Computed values

compound  case  functional  enthalpy relative to the P63/mmc phase [meV per atom]  Voigt–Reuss–Hill shear modulus [GPa]  polycrystalline Young's modulus (Hill) [GPa]  lab value
NaCl-type gallium nitride  at 10 GPa  DFT (LDA)  95.98  185.9  459.3  GaN (P63mc) at ambient pressure: shear modulus 123 GPa (isotropic average of measured elastic constants), Young's modulus 294 GPa